Simulation summary

1. Ga2La3Gd3O10 in Fmm2, #42: DFT-PBEsol atomic volume 15 Å³/atom
2. Co3O4 in Fd-3m, #227: DFT-PBEsol atomic volume 9 Å³/atom; vs observed: volume 9.37 Å³/atom (diffraction)
3. Sn2Ge3Si3 in P3m1: LAK atomic volume 26 Å³/atom
4. Al2PBi in R-3m, #166, +1.2% equibiaxial strain in (0001): DFT-PBEsol atomic volume 21 Å³/atom
5. Sr2NaSiI in P4mm, #99, +1% [001] uniaxial strain: DFT-r2SCAN atomic volume 44 Å³/atom
6. AlGaIn4N6 in Cm, #8: revPBE atomic volume 15 Å³/atom
7. V2S5 in I4/mmm, #139: DFT-PBEsol atomic volume 28 Å³/atom
8. MgSnO2 in P4/nmm: r2SCAN+D3(BJ)-ATM atomic volume 15 Å³/atom
9. AlGa2In3N6 in P3m1, #156, -3% [11-20] uniaxial strain: PET-OMat-S (machine-learned potential) atomic volume 13 Å³/atom
10. B-Nb2O5 in C2/c, #15: PBE+D3(BJ) atomic volume 12 Å³/atom; vs observed: volume 11.91 Å³/atom (diffraction)
11. InGaNAs in R3m, #160, pressurized to 4 GPa: rVV10 atomic volume 18 Å³/atom
12. NbTa3CN3 in Cm, #8: DFT-PBE atomic volume 13 Å³/atom